Within r2SCAN+U, NbMoO2F4 (space group Imm2) is found to have a volume of 16.3 Å³/atom. Within r2SCAN+rVV10, CdGa4Sb4S (space group R3m) is found to have a volume of 27.8 Å³/atom. HgNpO4 (space group Cmmm) was studied in DFT-r2SCAN, where its volume equals 15.4 Å³/atom. ZrP2S6 (space group P42/m) was studied in DFT-r2SCAN, where its volume equals 24.5 Å³/atom. Within r2SCAN+rVV10, NiTaTe2 (space group Pmna) is found to have a volume of 22.6 Å³/atom. Rb4Th3O8 (space group R-3m) was studied in DFT-PBE, where its volume equals 21.5 Å³/atom. Y8Ge3I8 (space group P2/m) was studied in r2SCAN+rVV10, where its volume equals 33.3 Å³/atom. germanium ditelluride (GeTe2) (space group Pna21) was studied in HSEsol, where its volume equals 32.8 Å³/atom. Within DFT-r2SCAN, CrMn5AlGe (space group R3m) is found to have a volume of 14.5 Å³/atom. NaSnP (space group P63mc) was studied in optB86b-vdW, where its volume equals 25.4 Å³/atom. Within r2SCAN+rVV10, bromosilane (SiH3Br) (space group P21/c) is found to have a volume of 16.7 Å³/atom. Sr5Sn2P6 (space group Pbam) was studied in DFT-r2SCAN, where its volume equals 27.1 Å³/atom. KAlSiS4 (space group I-4) was studied in HSEsol, where its volume equals 25.6 Å³/atom. Within DFT-r2SCAN, CsCdP (space group P-6m2) is found to have a volume of 32.7 Å³/atom. Zr6CoAl2 (space group P-62m) was studied in DFT-r2SCAN, where its volume equals 20.2 Å³/atom. CuScW2O8 (space group C2/c) was studied in DFT-HSE06, where its volume equals 11.6 Å³/atom. Within r2SCAN+rVV10, BC3 (space group R-3m) is found to have a volume of 10.1 Å³/atom. When CoRhAs (Pnma) is measured, the volume is 12.99 Å³/atom (diffraction). Within DFT-r2SCAN, CoRhAs (space group Pnma) is found to have a volume of 12.9 Å³/atom. As measured, LaMn3Ni2 (P6/mmm) has a volume of 17.10 Å³/atom (diffraction). Within DFT-r2SCAN, LaMn3Ni2 (space group P6/mmm) is found to have a volume of 16.8 Å³/atom. Within DFT-r2SCAN, TcGaSi (space group P4/nmm) is found to have a volume of 13.5 Å³/atom. KLi3Bi (space group P-3m1) was studied in DFT-PBE, where its volume equals 31.6 Å³/atom. Within DFT-r2SCAN, I-copper tungsten sulfide (space group I-42m) is found to have a volume of 22.3 Å³/atom. PrZn3As3 (space group P63/mmc) was studied in DFT-r2SCAN, where its volume equals 22.2 Å³/atom. delafossite-type CuNbN2 was studied in DFT-r2SCAN, where its volume equals 12.4 Å³/atom.